DFT results

Task: estimate the rev-vdW-DF2 result for orthorhombic Ba2In2Se5 (space group #61).
Answer: unit-cell parameter a 12.292 Å, lattice constant b 13.672 Å and cell length c 13.193 Å
Measurements on Ba2In2Se5 (Pbca) find a = 12.225, b = 13.657, c = 13.182 Å (diffraction, on the paper's own axes).